When Li2HgGeTe4 (I-42m, tetragonal) is calculated with r2SCAN, the density is 5.31 g cm⁻³, the energy above the lowest-energy combination of other phases is 6 meV per atom and the atomization energy per atom is 2.59 eV per atom.

When CdAs (Pbca, orthorhombic) (temperature: 900, bands: hse06, carriers: electrons, doping: 19) is calculated with AMSET without the carriers' screening of phonons (r2SCAN's bands fitted to HSE06's, with spin-orbit coupling), the polar optical phonon scattering rate of electrons in the pure crystal at 900 K is 102.8 per ps and the AMSET thermopower at n = 10¹⁹ cm⁻³ and T = 900 K is -391 μV/K.

We ran r2SCAN on PbLaCoRuO6 (Pc, monoclinic) and found that its magnetic moment is 0.0 Bohr magnetons per atom.

We ran r2SCAN on Pd16B3 (C2/c, monoclinic) and found that its B0 is 173 GPa.

We ran r2SCAN on ordered Hf0.5Zr0.5N (R-3m, rhombohedral) and found that its density is 10.45 g cm⁻³, its energy above the lowest-energy combination of other phases is 49 meV per atom, its atomization energy per atom is 7.35 eV per atom and its N(EF) is 0.31 per eV per atom.

When Li4ZnP2 (I2_12_12_1, orthorhombic) is calculated with r2SCAN+rVV10, the volume is 14 Å³ per atom.

We ran r2SCAN on TaS (P-6m2) and found that its lowest of the three principal plasma energies is 6.31 eV, its principal plasma energy ratio ħω_p,mid/ħω_p,max is 0.78, its total solar absorptance of a smooth, flat surface is 39 %, its visible light transmission (VLT) at 10 nm film thickness is 53 %, its plasmonic quality factor −ε1/ε2 at 633 nm is 0.32 and its R at 633 nm is 43 %.

When TlCuSe4 (Pna21) is calculated with r2SCAN+rVV10, the density is 6.36 g cm⁻³ and the atomization energy per atom is 3.05 eV per atom.

When Ti2Te (P4/nmm, tetragonal) is calculated with r2SCAN+rVV10, the volume is 21 Å³ per atom.

When hexagonal delafossite copper scandium oxide (temperature: 300) is calculated with Boltzmann equation in the hybrid HSE06, the orientationally averaged κph at room temperature from the BTE with HSE06 force constants is 32.30 W m-1 K-1, the lowest principal lattice thermal conductivity (LTC) at room temperature from an HSE06 phonon BTE calculation is 23.75 W m-1 K-1, the κph anisotropy ratio (max/min, 300 K, HSE06-BTE) is 2.08, the mean relative phonon linewidth at room temperature (BTE, HSE06) is 1.13 % and the relative weight of the Wigner coherence term in κ_lat at room temperature (BTE with the HSE06 hybrid functional) is 0.68 %.

When LiZrCoSi (F-43m, cubic) is calculated with r2SCAN, the density is 5.87 g cm⁻³ and the atomization energy per atom is 4.71 eV per atom.

We ran perturbation theory (r2SCAN) on CsSn2GeSb3 (Pnma, orthorhombic) (temperature: 900, bands: hse06, carriers: electrons, doping: 19) and found that its ε∞ (AMSET input) is 13.5.

We ran HSE06+D3 on Ag2CuAsSe4 (I-4) and found that its magnetic moment is 0.0 Bohr magnetons per atom.

We ran r2SCAN on ErMgHg2 (Fm-3m, cubic) and found that its r2SCAN square-wire resistivity ρ (w = 8 nm, T = 300 K) is 20.5 μΩ-cm.

When NiAs-type scandium monotelluride is calculated with r2SCAN, the heat of formation is -1.3 eV per atom.

When Na2Sn2S3 (Cm, monoclinic) is calculated with r2SCAN, the heat of formation is -0.9 eV per atom.

We ran r2SCAN on the (112) face of monocalcium gallate (Pnma, orthorhombic) and found that its surface formation energy is 1.2 J m⁻².

When the (111) face of cubic Laves phase LuCo2 (Fd-3m, cubic) is calculated with r2SCAN, the work function Φ is 2.8 eV.

We ran r2SCAN on Co4RhIr (P4/mmm, tetragonal) and found that its magnetic moment is 1.7 Bohr magnetons per atom.

When Pb2OF2 (P4_2/nmc, tetragonal) is calculated with HSE06, the calculated minimum direct energy gap is 4.16 eV, the density is 7.83 g cm⁻³ and the energy above the lowest-energy combination of other phases is -13 meV per atom. Experimentally, it has a density of 8.16 g/cm³ (single crystal, measured density).

When the (0001) face of Hg9Al2Ge4F24 (P-3, trigonal) is calculated with r2SCAN+rVV10, the work function Φ is 3.3 eV.

When YBeGe2 (Cmcm, orthorhombic) is calculated with r2SCAN+rVV10, the density is 5.75 g cm⁻³, the energy above the lowest-energy combination of other phases is 115 meV per atom, the atomization energy per atom is 4.56 eV per atom and the N(EF) is 0.31 per eV per atom.

We ran r2SCAN on Gd2ZrO5 (Cmcm, orthorhombic) and found that its phonon mean free path at which the normalized cumulative κL reaches 0.5 (BTE with r2SCAN, T = 300 K) is 60.4 nm and its four-phonon (4ph) share of scattering among the phonons responsible for heat transport at room temperature from the Peierls–Boltzmann equation in r2SCAN is 5.7 %.

When Pt2Be2In (I4/mmm, tetragonal) is calculated with r2SCAN, the volume is 14 Å³ per atom.

When HfRuP (P-62m, hexagonal) is calculated with r2SCAN, the ρph(300 K) along the best-conducting direction (r2SCAN) is 86.15 μΩ-cm, the ρ_max/ρ_min over crystal directions in r2SCAN is 5.50, the phonon contribution to the resistivity at 77 K (Ziman formula, r2SCAN meta-GGA) is 35.41 μΩ-cm, the temperature coefficient of resistivity (TCR) due to electron-phonon scattering at room temperature, calculated with r2SCAN is 0.356 % per K, the Drude relaxation time at room temperature (r2SCAN) is 2.8 fs and the plasma energy ħω_p (r2SCAN) is 3.04 eV.

We ran Boltzmann equation in r2SCAN on Mn3GeO8 (C2/m, monoclinic) and found that its relative coherence contribution to the lattice thermal conductivity at room temperature (BTE, r2SCAN) is 1.20 % and its average phonon linewidth-to-frequency ratio at room temperature from the Boltzmann transport equation with r2SCAN is 0.76 %.

We ran r2SCAN on La4Re6O19 (I23, cubic) and found that its maximum local moment m_max is 0.37 Bohr magnetons, its spontaneous magnetization is 0.00 T, its spin polarization ratio at the Fermi energy (absolute value) is 0.00 % and its min(E_non-FM) − EFM is -6 meV per magnetic atom.

When PbBi3 (R-3m, rhombohedral) is calculated with r2SCAN+rVV10, the volume is 34 Å³ per atom.

We ran r2SCAN on MoZn3Ga3 (R3) and found that its density is 7.66 g cm⁻³, its atomization energy per atom is 2.54 eV per atom and its N(EF) is 0.447 per eV per atom.

We ran a learned potential, on a structure that the potential relaxed and DFT didn't on ruthenium ditelluride (Pnma, orthorhombic) and found that its volume after relaxation with a machine-learning interatomic potential instead of DFT is 22.85 Å³ per atom, its formation energy from a machine-learning potential on its own relaxed structure without DFT relaxation is -0.359 eV per atom and its MLIP energy above competing phases (MLIP-relaxed structure, no DFT relaxation) is 87 meV per atom. In experiments on RuTe2 (pyrite type, Pa-3), the formation enthalpy is -179 kJ/mol (298 K). In experiments on RuTe2 (Pnnm), the volume is 22.66 Å³/atom (diffraction).

When the (100) face of B1 zirconium(III) nitride is calculated with PBEsol, the surface formation energy is 1.6 J m⁻².

We ran r2SCAN on CaCeN2 (R-3m, rhombohedral) and found that its density is 5.51 g cm⁻³ and its atomization energy per atom is 5.43 eV per atom.